DFT results

copper aluminum diselenide [R3m, rhombohedral] | PBE0 | calculated direct band gap 0.866 eV [experiment: CuAlSe2 (chalcopyrite, I-42d): band gap = 2.7 eV (298 K)]
CrCsS2 [Immm, orthorhombic], spins ferromagnetic | DFT-r2SCAN | total magnetic moment per atom 0.8 μB per atom
Cu2Pd3W [P4/mmm, tetragonal], +2% biaxial strain in the (001) plane | EAM (force field) | volume per atom 15 Å3/atom
Nb2SrLi2O7 [I4/mmm, tetragonal], -0.5% biaxial strain in the (001) plane | DFT-HSE06 | volume per atom 12 Å3/atom [experiment: unstrained Nb2SrLi2O7 (I4/mmm): volume = 11.76 Å³/atom (diffraction)]